First-principles data

CaIn2Sn (space group P4/mmm) / PET-OMAD-S (machine-learned potential) / isotropic shear modulus μ (Hill approximation): 22.07 GPa / aggregate Young's modulus Y (VRH): 56.88 GPa / C11: 73.31 GPa / C12: 31.45 GPa / C13: 31.55 GPa / C33: 67.69 GPa
Cu2ScGaO4 (space group P-3m1) / DFT (r2SCAN) / isotropic shear modulus μ (Hill approximation): 54.19 GPa / aggregate Young's modulus Y (VRH): 145.9 GPa / C11: 227.3 GPa / C12: 84.96 GPa / C13: 107.4 GPa
VNb2TaO8 (space group Pm) / MACE-MPA-0 (machine-learned potential) / isotropic shear modulus μ (Hill approximation): 61.58 GPa / aggregate Young's modulus Y (VRH): 162.6 GPa / Poisson's ratio (Voigt–Reuss–Hill average): 0.320 / isotropic aggregate VP: 6.112 km s⁻¹ / transverse elastic wave velocity in the polycrystal: 3.144 km s⁻¹ / θD from the mean sound velocity: 456.4 K
trigonal Al2PAs (space group #156) / PET-OMat-S (machine-learned potential) / isotropic shear modulus μ (Hill approximation): 42.46 GPa / aggregate Young's modulus Y (VRH): 107.0 GPa / C11: 136.4 GPa / C12: 51.67 GPa / C13: 34.31 GPa / C33: 153.5 GPa
cubic TaAg3 (space group #221) / MACE-MPA-0 (machine-learned potential) / isotropic shear modulus μ (Hill approximation): 33.13 GPa / aggregate Young's modulus Y (VRH): 90.74 GPa / C11: 137.0 GPa / C12: 105.5 GPa / C44: 54.22 GPa / Poisson's ratio (Voigt–Reuss–Hill average): 0.370
hexagonal RbGe2AsBr2 (space group #187) / PET-OMat-S (machine-learned potential) / isotropic shear modulus μ (Hill approximation): 13.25 GPa / aggregate Young's modulus Y (VRH): 34.66 GPa / C11: 41.24 GPa / C12: 22.45 GPa / C13: 20.07 GPa / C33: 67.86 GPa
trigonal ScGaN2 (space group #156), on the lattice of InGaN2 / DFT (PBE) / isotropic shear modulus μ (Hill approximation): 59.21 GPa / aggregate Young's modulus Y (VRH): 152.3 GPa / C11: 219.0 GPa / C12: 78.59 GPa / C13: 69.49 GPa
orthorhombic PtCu4 (space group #71) / EAM (force field) (remark: doubtful: it relaxed to a cell whose proportions differ from the given one's by over 8%) / isotropic shear modulus μ (Hill approximation): 50.33 GPa / aggregate Young's modulus Y (VRH): 135.1 GPa
trigonal ZrSnS4 (space group #164), on the lattice of TiSnS4 / PBE+D3(BJ) / isotropic shear modulus μ (Hill approximation): 31.82 GPa / aggregate Young's modulus Y (VRH): 80.31 GPa / C11: 166.3 GPa / C12: 45.70 GPa / C13: 20.40 GPa
cubic GdScIr4 (space group #216) / PET-OMat-S (machine-learned potential) / isotropic shear modulus μ (Hill approximation): 76.60 GPa / aggregate Young's modulus Y (VRH): 203.7 GPa / C11: 275.8 GPa / C12: 161.6 GPa / C44: 93.26 GPa
trigonal Zn8S4Te3Se (space group #156) / PET-OMat-S (machine-learned potential) / isotropic shear modulus μ (Hill approximation): 24.91 GPa / aggregate Young's modulus Y (VRH): 64.75 GPa / C11: 89.93 GPa / C12: 41.18 GPa / C13: 28.80 GPa / C33: 108.2 GPa
Sr5Cd4Al (space group P4/mmm) / SevenNet-l3i5 (machine-learned potential) / isotropic shear modulus μ (Hill approximation): 13.53 GPa / aggregate Young's modulus Y (VRH): 34.27 GPa / C11: 37.38 GPa / C12: 17.60 GPa / C13: 17.79 GPa / C33: 38.89 GPa
Au2SnTe3 (space group Imm2) / PET-MAD-S 1.6 (machine-learned potential) / isotropic shear modulus μ (Hill approximation): 11.80 GPa / aggregate Young's modulus Y (VRH): 32.79 GPa
tetragonal niobium nitride (space group #109) / AM05 / isotropic shear modulus μ (Hill approximation): 253.6 GPa / aggregate Young's modulus Y (VRH): 610.7 GPa / C11: 744.3 GPa / C12: 159.9 GPa / C13: 158.2 GPa [experiment: NbN (hexagonal epsilon, P63/mmc): Young's modulus = 510 GPa (ceramic, 300 K, ultrasonic measurements); NbN (phase not stated): shear modulus = 156 GPa (isotropic average)]
monoclinic TaWNbAsP2 (space group #8) / MACE-MPA-0 (machine-learned potential) / isotropic shear modulus μ (Hill approximation): 123.5 GPa / aggregate Young's modulus Y (VRH): 315.7 GPa / Poisson's ratio (Voigt–Reuss–Hill average): 0.279 / isotropic aggregate VP: 6.173 km s⁻¹ / transverse elastic wave velocity in the polycrystal: 3.420 km s⁻¹ / θD from the mean sound velocity: 454.1 K
L12 TiPd3 (space group Pm-3m), on the lattice of TiZn3 / MACE-MPA-0 (machine-learned potential) / isotropic shear modulus μ (Hill approximation): 95.09 GPa / aggregate Young's modulus Y (VRH): 244.5 GPa / C11: 291.7 GPa / C12: 139.3 GPa / C44: 110.2 GPa / Poisson's ratio (Voigt–Reuss–Hill average): 0.286
cubic Pb2SSe (space group #227) / PET-OMAD-S (machine-learned potential) / isotropic shear modulus μ (Hill approximation): 24.47 GPa / aggregate Young's modulus Y (VRH): 63.21 GPa / maximum phonon frequency at Γ (simulation cell): 181.1 1/cm / relative energy vs. P4/mmm ordering: -8.177 meV atom⁻¹ / Poisson's ratio (Voigt–Reuss–Hill average): 0.291 / isotropic aggregate VP: 3.211 km s⁻¹
In2GaP2Sb (space group P3m1) / PET-MAD-S 1.6 (machine-learned potential) / isotropic shear modulus μ (Hill approximation): 26.90 GPa / aggregate Young's modulus Y (VRH): 69.73 GPa / C11: 91.31 GPa / C12: 36.55 GPa / C13: 35.20 GPa / C33: 119.5 GPa
trigonal InGaSb2 (space group #156) / MACE-MPA-0 (machine-learned potential) / isotropic shear modulus μ (Hill approximation): 20.87 GPa / aggregate Young's modulus Y (VRH): 54.14 GPa / C11: 77.83 GPa / C12: 29.66 GPa / C13: 24.99 GPa / C33: 85.44 GPa
TlI-type TlCl (space group Cmcm) / PET-OMAD-S (machine-learned potential) / isotropic shear modulus μ (Hill approximation): 5.50 GPa / aggregate Young's modulus Y (VRH): 15.08 GPa / relative energy (rocksalt phase = 0): -2.64 meV atom⁻¹ / Poisson's ratio (Voigt–Reuss–Hill average): 0.370 / isotropic aggregate VP: 1.974 km s⁻¹ / transverse elastic wave velocity in the polycrystal: 0.897 km s⁻¹ [experiment: TlCl (CsCl type, Pm-3m): shear modulus = 9.43 GPa (298 K, Hill average from single-crystal constants, ultrasonic pulse), longitudinal speed of sound = 2.271 km/s (298 K, Hill average from single-crystal constants, ultrasonic pulse), transverse speed of sound = 1.147 km/s (300 K, Hill average from single-crystal constants, ultrasonic pulse); TlCl (Pm-3m): Young's modulus = 25 GPa, Poisson's ratio = 0.33]
monoclinic Ga6AsSb5 (space group #8) / PET-MAD-S 1.6 (machine-learned potential) / isotropic shear modulus μ (Hill approximation): 31.40 GPa / aggregate Young's modulus Y (VRH): 78.17 GPa / Poisson's ratio (Voigt–Reuss–Hill average): 0.245 / Vickers hardness (empirical model): 4.741 GPa / isotropic aggregate VP: 4.119 km s⁻¹ / transverse elastic wave velocity in the polycrystal: 2.394 km s⁻¹
tetragonal NaLaSn2O6 (space group #123) / MACE-MPA-0 (machine-learned potential) / isotropic shear modulus μ (Hill approximation): 75.06 GPa / aggregate Young's modulus Y (VRH): 193.6 GPa / C11: 280.2 GPa / C12: 75.96 GPa / C13: 99.43 GPa / C33: 270.2 GPa
trigonal CrW3CN3 (space group #156) / PET-OMat-S (machine-learned potential) / isotropic shear modulus μ (Hill approximation): 172.4 GPa / aggregate Young's modulus Y (VRH): 442.6 GPa / C11: 604.5 GPa / C12: 195.6 GPa / C13: 190.0 GPa / C33: 714.3 GPa
cubic germanium nitride (space group #227), on the lattice of Si3N4 / PET-OMat-S (machine-learned potential) / isotropic shear modulus μ (Hill approximation): 214.9 GPa / aggregate Young's modulus Y (VRH): 562.0 GPa / C11: 680.6 GPa / C12: 390.2 GPa / C44: 279.4 GPa / Poisson's ratio (Voigt–Reuss–Hill average): 0.308 [experiment: unstrained Ge3N4 (γ, spinel, Fd-3m): shear modulus = 141 GPa (nanoindentation)]
tetragonal TiCoAl2 (space group #123) / MACE-MPA-0 (machine-learned potential) / isotropic shear modulus μ (Hill approximation): 82.93 GPa / aggregate Young's modulus Y (VRH): 209.9 GPa / Poisson's ratio (Voigt–Reuss–Hill average): 0.266 / isotropic aggregate VP: 7.379 km s⁻¹ / transverse elastic wave velocity in the polycrystal: 4.170 km s⁻¹ / θD from the mean sound velocity: 573.0 K
tetragonal AlTaCo6 (space group #123) / EAM (force field) / isotropic shear modulus μ (Hill approximation): 58.65 GPa / aggregate Young's modulus Y (VRH): 157.6 GPa / C11: 213.8 GPa / C12: 157.3 GPa / C13: 139.5 GPa / C33: 212.8 GPa
HfTi8 (space group Amm2) / PET-MAD-S 1.6 (machine-learned potential) / isotropic shear modulus μ (Hill approximation): 55.89 GPa / aggregate Young's modulus Y (VRH): 142.2 GPa
tetragonal CaSrSn2O6 (space group #123) / MACE-MPA-0 (machine-learned potential) / isotropic shear modulus μ (Hill approximation): 82.60 GPa / aggregate Young's modulus Y (VRH): 208.4 GPa / C11: 279.7 GPa / C12: 79.65 GPa / C13: 77.45 GPa / C33: 282.8 GPa
orthorhombic Li4Mn4PAs3 (space group #38) / MACE-MPA-0 (machine-learned potential) / isotropic shear modulus μ (Hill approximation): 46.69 GPa / aggregate Young's modulus Y (VRH): 114.2 GPa
orthorhombic TiNbSi4 (space group #22) / MACE-MPA-0 (machine-learned potential) / isotropic shear modulus μ (Hill approximation): 122.0 GPa / aggregate Young's modulus Y (VRH): 299.5 GPa
trigonal Cd2AsBr (space group #156) / SevenNet-0 (machine-learned potential) / isotropic shear modulus μ (Hill approximation): 4.87 GPa / aggregate Young's modulus Y (VRH): 13.13 GPa / C11: 43.16 GPa / C12: 27.68 GPa / C13: 4.09 GPa / C33: 11.07 GPa
cubic cesium fluoride (space group #216) / PBE+SOC / isotropic shear modulus μ (Hill approximation): 3.18 GPa / aggregate Young's modulus Y (VRH): 9.08 GPa / relative energy (rocksalt phase = 0): 74.05 meV atom⁻¹ / Poisson's ratio (Voigt–Reuss–Hill average): 0.427 / isotropic aggregate VP: 2.664 km s⁻¹ [experiment: CsF (Fm-3m): Poisson's ratio = 0.318 (Voigt-Reuss-Hill average of Haussühl's measured elastic constants); CsF (NaCl structure, Fm-3m): shear modulus = 9.61 GPa (polycrystal, 298 K, Voigt-Reuss-Hill average of single-crystal constants, from single-crystal elastic constants), Young's modulus = 25.41 GPa (polycrystal, 298 K, Voigt-Reuss-Hill average of single-crystal constants, from single-crystal elastic constants)]